First-principles data

Crystal, Symmetry, Case, Functional, Remark, Result, experiment
AlOs5Zr4, R-3m, -, GGA-PBE, -, net magnetic moment μ 0.00 Bohr magnetons per atom, -
NaAgF3, Pnma, -, r²SCAN, -, density ρ 4.50 g/cm^3; energy relative to competing phases 22 meV atom⁻¹; cohesive energy 3.29 eV/atom, -
Ba2O9Os2Sr2, P321, -, r²SCAN, -, largest atom-resolved magnetic moment 1.16 Bohr magnetons; Js 0.00 T, -
ClNdTe, P4/nmm, -, GGA-PBE, -, volume 27.6 Å³ per atom, -
CCsNO, Ima2, -, HSE, -, calculated minimum vertical gap between the valence and conduction bands 5.99 eV, -
Fe3Si, Fm-3m, -, r²SCAN, -, electronic DOS g(EF) 0.689 per eV per atom, -
MgMnSe3V, P3m1, -, r2SCAN+rVV10, -, density ρ 5.20 g/cm^3; energy relative to competing phases 50 meV atom⁻¹; cohesive energy 4.16 eV/atom, -
C3O3N3Cl3, Cm, -, r2SCAN+D4, -, volume 16.1 Å³ per atom, -
AlCuS2, Pmc2_1, -, HSE, -, calculated minimum vertical gap between the valence and conduction bands 2.93 eV, AlCuS2 (I-42d): band gap 3.45 eV
TcO2·2H2O, C2/c, -, r²SCAN, -, density ρ 3.94 g/cm^3; energy relative to competing phases 80 meV atom⁻¹; cohesive energy 4.17 eV/atom; electronic DOS g(EF) 0.08 per eV per atom, -
AgCoF5, C2/c, -, r²SCAN, -, max. AM spin splitting 0.10 eV; mean altermagnetic band splitting 0.013 eV; stabilization energy of the best altermagnetic state over the best non-altermagnetic state 8.0 meV per magnetic atom, -
I6MnTh, R3, "double counting: following, kelvin: 600", PBEsol+DMFT at 600 K, -, magnetic-ion contribution to the states at the poorer edge of the DMFT gap (0 if there is no gap or a wide band sets it) 1 %, -
Ca7N, C2/m, -, r2SCAN+rVV10, -, largest atom-resolved magnetic moment 0.03 Bohr magnetons; Js 0.02 T; magnitude of the spin polarization at the Fermi level 9 %, -
Ag2O10S3, C2, -, r2SCAN+rVV10, -, volume 13.4 Å³ per atom, -
As2Pd, Pnnm, -, r²SCAN, -, volume 18.8 Å³ per atom, As2Pd (Pa-3): volume 17.87 Å³/atom (diffraction)
AlFe2Ir2, I4/mmm, -, "PBE with spin-orbit coupling, self-consistent", -, "self-consistent PBE magnetocrystalline anisotropy constant K 9.70 MJ/m³; MCA energy per magnetic site (SCF, PBE) 1.000 meV", -
Li3MnGaO4, P-42c, -, r²SCAN, -, density ρ 3.65 g/cm^3; cohesive energy 4.47 eV/atom, -
Li2N2Zr, P-3m1, -, HSE, -, volume 10.0 Å³ per atom, -
Co17O24V, P-3m1, -, r2SCAN+U, the magnetic order is undecided, largest atom-resolved magnetic moment 2.46 Bohr magnetons; Js 0.12 T; ferromagnetic stabilization energy relative to the lowest competing magnetic order -21 meV per magnetic atom, -
RhSnV, F-43m, -, r²SCAN, -, volume 18.1 Å³ per atom, -
CrGeHf, P-62m, -, GGA-PBE, -, formation enthalpy -0.42 eV/atom, -
CeGdRu6C2, Fm-3m, -, r²SCAN, -, largest atom-resolved magnetic moment 7.02 Bohr magnetons; Js 0.57 T; magnitude of the spin polarization at the Fermi level 2 %; ferromagnetic stabilization energy relative to the lowest competing magnetic order 2 meV per magnetic atom, -
La6OsI10, P-1, -, "a search for the first decomposition (r2SCAN+rVV10), in part estimated by learned potentials", -, first-step mass loss due to I release 4.7 %, -
Al2N4SnZn, I-4, -, r2SCANh, -, volume 11.7 Å³ per atom, -